Q: What does PBEsol+DMFT at 600 K with a fixed double counting, paramagnetic give for Cu3 S5 Ti2 Tl1 [P-6m2] (double counting: fixed, bands: pbesol, kelvin: 600)?
A: The DMFT spectral gap in the paramagnetic state is 0.0 eV, the DMFT quasiparticle mass enhancement m*/m_b is 1.82, the Sommerfeld parameter γ per f.u. in dynamical mean-field theory (DMFT) is 63.0 mJ/(mol K²), the largest PM-state long-lived site magnetic moment along one axis calculated with DMFT is 0.81 Bohr magnetons and the largest equal-time local moment ⟨m_z²⟩^(1/2) from dynamical mean-field theory (DMFT) is 1.65 Bohr magnetons.

Task: estimate the PBEsol+DMFT at 600 K with a fixed double counting, paramagnetic result for Fe1 Mn5 Si2 Ti4 [P2/m] (double counting: fixed, bands: pbesol, kelvin: 600).
Answer: DMFT spectral gap in the paramagnetic state 0.0 eV, DMFT quasiparticle mass enhancement m*/m_b 2.11, Sommerfeld parameter γ per f.u. in dynamical mean-field theory (DMFT) 89.3 mJ/(mol K²), largest PM-state long-lived site magnetic moment along one axis calculated with DMFT 1.05 Bohr magnetons and largest equal-time local moment ⟨m_z²⟩^(1/2) from dynamical mean-field theory (DMFT) 2.28 Bohr magnetons

Task: estimate the r²SCAN+DMFT at 600 K with a fixed double counting, paramagnetic result for Bi9 Co2 La9 [I4/mmm] (double counting: fixed, bands: r2scan, kelvin: 600).
Answer: DMFT spectral gap in the paramagnetic state 0.0 eV, largest PM-state long-lived site magnetic moment along one axis calculated with DMFT 0.99 Bohr magnetons and largest equal-time local moment ⟨m_z²⟩^(1/2) from dynamical mean-field theory (DMFT) 1.56 Bohr magnetons

Q: What does r²SCAN+DMFT at 600 K with a fixed double counting, paramagnetic give for TiMn2C [I4/mmm] (double counting: fixed, bands: r2scan, kelvin: 600)?
A: The DMFT spectral gap in the paramagnetic state is 0.0 eV and the largest equal-time local moment ⟨m_z²⟩^(1/2) from dynamical mean-field theory (DMFT) is 2.27 Bohr magnetons.

Q: What does r²SCAN+DMFT at 600 K with a fixed double counting, paramagnetic give for Hf3 P4 Pd4 [Pm]?
A: The DMFT spectral gap in the paramagnetic state is 0.0 eV, the DMFT quasiparticle mass enhancement m*/m_b is 1.00, the Sommerfeld parameter γ per f.u. in dynamical mean-field theory (DMFT) is 2.2 mJ/(mol K²), the largest equal-time local moment ⟨m_z²⟩^(1/2) from dynamical mean-field theory (DMFT) is 0.77 Bohr magnetons and the largest PM-state long-lived site magnetic moment along one axis calculated with DMFT is 0.00 Bohr magnetons.

Task: estimate the r²SCAN+DMFT at 600 K with a fixed double counting, paramagnetic result for Co8Sn [I4/mmm] (double counting: fixed, bands: r2scan, kelvin: 600).
Answer: DMFT spectral gap in the paramagnetic state 0.0 eV, largest PM-state long-lived site magnetic moment along one axis calculated with DMFT 0.55 Bohr magnetons and largest equal-time local moment ⟨m_z²⟩^(1/2) from dynamical mean-field theory (DMFT) 1.51 Bohr magnetons

Q: What does r²SCAN+DMFT at 600 K with a fixed double counting, paramagnetic give for L21 MnCo2As (double counting: fixed, kelvin: 600)?
A: The DMFT spectral gap in the paramagnetic state is 0.0 eV, the largest PM-state long-lived site magnetic moment along one axis calculated with DMFT is 3.42 Bohr magnetons and the largest equal-time local moment ⟨m_z²⟩^(1/2) from dynamical mean-field theory (DMFT) is 3.59 Bohr magnetons.

Task: estimate the r²SCAN+DMFT at 600 K, paramagnetic result for Li2AcV2O6 [P4/mmm] (double counting: following, bands: r2scan, kelvin: 600).
Answer: DMFT spectral gap in the paramagnetic state 0.0 eV, largest PM-state long-lived site magnetic moment along one axis calculated with DMFT 0.99 Bohr magnetons and largest equal-time local moment ⟨m_z²⟩^(1/2) from dynamical mean-field theory (DMFT) 1.75 Bohr magnetons

Q: What does PBEsol+DMFT at 600 K with a fixed double counting, paramagnetic give for C2 Cr4 Ga1 Ge1 [P-6m2] (double counting: fixed, bands: pbesol, kelvin: 600)?
A: The DMFT spectral gap in the paramagnetic state is 0.0 eV, the DMFT quasiparticle mass enhancement m*/m_b is 1.70, the Sommerfeld parameter γ per f.u. in dynamical mean-field theory (DMFT) is 31.8 mJ/(mol K²), the largest PM-state long-lived site magnetic moment along one axis calculated with DMFT is 0.70 Bohr magnetons and the largest equal-time local moment ⟨m_z²⟩^(1/2) from dynamical mean-field theory (DMFT) is 2.09 Bohr magnetons.

Task: estimate the r²SCAN+DMFT at 600 K with a fixed double counting, paramagnetic result for Fe4 Si2 Zr1 [Pnnm] (double counting: fixed, bands: r2scan, kelvin: 600).
Answer: DMFT spectral gap in the paramagnetic state 0.0 eV, largest PM-state long-lived site magnetic moment along one axis calculated with DMFT 1.08 Bohr magnetons and largest equal-time local moment ⟨m_z²⟩^(1/2) from dynamical mean-field theory (DMFT) 2.01 Bohr magnetons

Task: estimate the PBEsol+DMFT at 600 K with a fixed double counting, paramagnetic result for WFeSi [Pnma] (double counting: fixed, bands: pbesol, kelvin: 600).
Answer: DMFT spectral gap in the paramagnetic state 0.0 eV, DMFT quasiparticle mass enhancement m*/m_b 1.70, Sommerfeld parameter γ per f.u. in dynamical mean-field theory (DMFT) 9.0 mJ/(mol K²), largest PM-state long-lived site magnetic moment along one axis calculated with DMFT 0.60 Bohr magnetons and largest equal-time local moment ⟨m_z²⟩^(1/2) from dynamical mean-field theory (DMFT) 1.81 Bohr magnetons

Task: estimate the r²SCAN+DMFT at 600 K with U = 4.3 eV, paramagnetic result for AlMo2(BO3)3 [C2/c] (u: 4.3, double counting: following, bands: r2scan, kelvin: 600).
Answer: DMFT spectral gap in the paramagnetic state 2.5 eV, largest PM-state long-lived site magnetic moment along one axis calculated with DMFT 2.85 Bohr magnetons and largest equal-time local moment ⟨m_z²⟩^(1/2) from dynamical mean-field theory (DMFT) 2.99 Bohr magnetons

Task: estimate the r²SCAN+DMFT at 600 K with a fixed double counting, paramagnetic result for FeB4 [Pnnm].
Answer: DMFT spectral gap in the paramagnetic state 0.0 eV, DMFT quasiparticle mass enhancement m*/m_b 1.20, largest equal-time local moment ⟨m_z²⟩^(1/2) from dynamical mean-field theory (DMFT) 1.57 Bohr magnetons and largest PM-state long-lived site magnetic moment along one axis calculated with DMFT 0.10 Bohr magnetons
Experiment gives it a band gap of 0 eV (a metal, no gap).

Q: What does r²SCAN+DMFT at 600 K with a fixed double counting, paramagnetic give for C8 K3 N16 Ti4 [P-3m1] (double counting: fixed, bands: r2scan, kelvin: 600)?
A: The DMFT spectral gap in the paramagnetic state is 0.0 eV, the largest PM-state long-lived site magnetic moment along one axis calculated with DMFT is 0.50 Bohr magnetons and the largest equal-time local moment ⟨m_z²⟩^(1/2) from dynamical mean-field theory (DMFT) is 1.41 Bohr magnetons.

Q: What does r²SCAN+DMFT at 600 K with J = 1.05 eV, paramagnetic give for Co1 Mn1 N2 [I-42d] (j: 1.05, double counting: following, bands: r2scan, kelvin: 600)?
A: The DMFT spectral gap in the paramagnetic state is 0.0 eV.

Task: estimate the r²SCAN+DMFT at 600 K with a fixed double counting, paramagnetic result for Co3 Fe2 Si1 [P-3m1] (double counting: fixed, bands: r2scan, kelvin: 600).
Answer: DMFT spectral gap in the paramagnetic state 0.0 eV, largest PM-state long-lived site magnetic moment along one axis calculated with DMFT 2.48 Bohr magnetons and largest equal-time local moment ⟨m_z²⟩^(1/2) from dynamical mean-field theory (DMFT) 2.71 Bohr magnetons

Q: What does PBEsol+DMFT at 600 K with a fixed double counting, paramagnetic give for Co1 Cr1 Er1 Si2 [P4/nmm] (double counting: fixed, bands: pbesol, kelvin: 600) (remark: 4f levels left out; 4f moments left out)?
A: The DMFT spectral gap in the paramagnetic state is 0.0 eV, the DMFT quasiparticle mass enhancement m*/m_b is 2.17, the Sommerfeld parameter γ per f.u. in dynamical mean-field theory (DMFT) is 25.4 mJ/(mol K²), the largest PM-state long-lived site magnetic moment along one axis calculated with DMFT is 1.18 Bohr magnetons and the largest equal-time local moment ⟨m_z²⟩^(1/2) from dynamical mean-field theory (DMFT) is 2.31 Bohr magnetons.

Task: estimate the r²SCAN+DMFT at 600 K with a fixed double counting, paramagnetic result for B3 Cr5 [I4/mcm] (double counting: fixed, bands: r2scan, kelvin: 600).
Answer: DMFT spectral gap in the paramagnetic state 0.0 eV, DMFT quasiparticle mass enhancement m*/m_b 1.30, Sommerfeld parameter γ per f.u. in dynamical mean-field theory (DMFT) 15.6 mJ/(mol K²), largest PM-state long-lived site magnetic moment along one axis calculated with DMFT 0.20 Bohr magnetons and largest equal-time local moment ⟨m_z²⟩^(1/2) from dynamical mean-field theory (DMFT) 1.87 Bohr magnetons
In experiments on B3 Cr5 (I4/mcm), the band gap is 0 eV (metallic, no gap).

Q: What does r²SCAN+DMFT at 600 K with U = 6 eV, J = 0.98 eV and a fixed double counting, paramagnetic give for cubic Laves phase HfCr2 (u: 6.0, j: 0.98, double counting: fixed, bands: r2scan, kelvin: 600)?
A: The DMFT spectral gap in the paramagnetic state is 0.0 eV, the largest PM-state long-lived site magnetic moment along one axis calculated with DMFT is 0.32 Bohr magnetons and the largest equal-time local moment ⟨m_z²⟩^(1/2) from dynamical mean-field theory (DMFT) is 2.37 Bohr magnetons.

Q: What does PBEsol+DMFT at 600 K with a fixed double counting, paramagnetic give for C2 Fe2 V3 [I4/mmm] (double counting: fixed, bands: pbesol, kelvin: 600)?
A: The DMFT spectral gap in the paramagnetic state is 0.0 eV, the DMFT quasiparticle mass enhancement m*/m_b is 1.80, the Sommerfeld parameter γ per f.u. in dynamical mean-field theory (DMFT) is 29.6 mJ/(mol K²), the largest PM-state long-lived site magnetic moment along one axis calculated with DMFT is 0.53 Bohr magnetons and the largest equal-time local moment ⟨m_z²⟩^(1/2) from dynamical mean-field theory (DMFT) is 1.83 Bohr magnetons.

Task: estimate the PBEsol+DMFT at 600 K with U = 6 eV, paramagnetic result for Co1 O4 Pr2 [Cmce] (u: 6.0, double counting: following, kelvin: 600) (remark: 4f levels left out; 4f moments left out).
Answer: DMFT spectral gap in the paramagnetic state 1.3 eV, largest PM-state long-lived site magnetic moment along one axis calculated with DMFT 2.77 Bohr magnetons and largest equal-time local moment ⟨m_z²⟩^(1/2) from dynamical mean-field theory (DMFT) 2.82 Bohr magnetons

Q: What does r²SCAN+DMFT at 600 K, paramagnetic give for rhombohedral perovskite LaCuO3 (double counting: following, kelvin: 600)?
A: The DMFT spectral gap in the paramagnetic state is 0.0 eV.

Q: What does r²SCAN+DMFT at 600 K with a fixed double counting, paramagnetic give for W3MnSi8 [P4/mmm] (double counting: fixed, bands: r2scan, kelvin: 600)?
A: The DMFT spectral gap in the paramagnetic state is 0.0 eV, the DMFT persistent local moment is 0.56 Bohr magnetons and the equal-time local moment from DMFT is 1.86 Bohr magnetons.

Task: estimate the r²SCAN+DMFT at 600 K with a fixed double counting, paramagnetic result for TaCoB2 [Pnma] (double counting: fixed, bands: r2scan, kelvin: 600).
Answer: DMFT spectral gap in the paramagnetic state 0.0 eV, DMFT quasiparticle mass enhancement m*/m_b 1.20, Sommerfeld parameter γ per f.u. in dynamical mean-field theory (DMFT) 3.1 mJ/(mol K²), largest PM-state long-lived site magnetic moment along one axis calculated with DMFT 0.11 Bohr magnetons and largest equal-time local moment ⟨m_z²⟩^(1/2) from dynamical mean-field theory (DMFT) 1.39 Bohr magnetons

Q: What does PBEsol+DMFT at 600 K with a fixed double counting, paramagnetic give for Heusler Fe2TiGa (double counting: fixed, bands: pbesol, kelvin: 600)?
A: The DMFT spectral gap in the paramagnetic state is 0.0 eV, the DMFT quasiparticle mass enhancement m*/m_b is 1.70, the Sommerfeld parameter γ per f.u. in dynamical mean-field theory (DMFT) is 22.8 mJ/(mol K²), the largest PM-state long-lived site magnetic moment along one axis calculated with DMFT is 0.59 Bohr magnetons and the largest equal-time local moment ⟨m_z²⟩^(1/2) from dynamical mean-field theory (DMFT) is 1.85 Bohr magnetons.

Task: estimate the r²SCAN+DMFT at 600 K with a fixed double counting, paramagnetic result for Fe6 N1 Ni2 [P4/mmm] (double counting: fixed, bands: r2scan, kelvin: 600).
Answer: DMFT spectral gap in the paramagnetic state 0.0 eV, largest PM-state long-lived site magnetic moment along one axis calculated with DMFT 2.33 Bohr magnetons and largest equal-time local moment ⟨m_z²⟩^(1/2) from dynamical mean-field theory (DMFT) 2.66 Bohr magnetons

Task: estimate the PBEsol+DMFT at 600 K with a fixed double counting, paramagnetic result for brezinaite (Cr3S4) [C2/m] (double counting: fixed, bands: pbesol, kelvin: 600).
Answer: DMFT spectral gap in the paramagnetic state 0.0 eV, largest PM-state long-lived site magnetic moment along one axis calculated with DMFT 3.61 Bohr magnetons and largest equal-time local moment ⟨m_z²⟩^(1/2) from dynamical mean-field theory (DMFT) 3.79 Bohr magnetons

Q: What does PBEsol+DMFT at 600 K with a fixed double counting, paramagnetic give for Ni3 Pd1 Pt2 [P4/mmm] (double counting: fixed, kelvin: 600)?
A: The DMFT spectral gap in the paramagnetic state is 0.0 eV, the DMFT quasiparticle mass enhancement m*/m_b is 1.70, the Sommerfeld parameter γ per f.u. in dynamical mean-field theory (DMFT) is 46.9 mJ/(mol K²), the largest PM-state long-lived site magnetic moment along one axis calculated with DMFT is 0.40 Bohr magnetons and the largest equal-time local moment ⟨m_z²⟩^(1/2) from dynamical mean-field theory (DMFT) is 1.08 Bohr magnetons.

Q: What does PBEsol+DMFT at 600 K with a fixed double counting, paramagnetic give for VPd5Se [P4/mmm] (double counting: fixed, bands: pbesol, kelvin: 600)?
A: The DMFT spectral gap in the paramagnetic state is 0.0 eV, the largest PM-state long-lived site magnetic moment along one axis calculated with DMFT is 2.04 Bohr magnetons and the largest equal-time local moment ⟨m_z²⟩^(1/2) from dynamical mean-field theory (DMFT) is 2.56 Bohr magnetons.

Q: What does PBEsol+DMFT at 600 K with J = 0.95 eV and a fixed double counting, paramagnetic give for Fe3 N2 S1 [Imm2] (j: 0.95, double counting: fixed, bands: pbesol, kelvin: 600)?
A: The DMFT spectral gap in the paramagnetic state is 0.0 eV, the largest PM-state long-lived site magnetic moment along one axis calculated with DMFT is 2.63 Bohr magnetons and the largest equal-time local moment ⟨m_z²⟩^(1/2) from dynamical mean-field theory (DMFT) is 2.98 Bohr magnetons.

Task: estimate the r²SCAN+DMFT at 600 K with a fixed double counting, paramagnetic result for Ca1 Fe2 Ge2 [C2/m] (double counting: fixed, bands: r2scan, kelvin: 600).
Answer: DMFT spectral gap in the paramagnetic state 0.0 eV, largest PM-state long-lived site magnetic moment along one axis calculated with DMFT 1.35 Bohr magnetons and largest equal-time local moment ⟨m_z²⟩^(1/2) from dynamical mean-field theory (DMFT) 2.14 Bohr magnetons

Task: estimate the r²SCAN+DMFT at 600 K with a fixed double counting, paramagnetic result for Fe6 Ta1 Zr2 [P-3m1].
Answer: DMFT spectral gap in the paramagnetic state 0.0 eV, largest equal-time local moment ⟨m_z²⟩^(1/2) from dynamical mean-field theory (DMFT) 1.98 Bohr magnetons and largest PM-state long-lived site magnetic moment along one axis calculated with DMFT 0.81 Bohr magnetons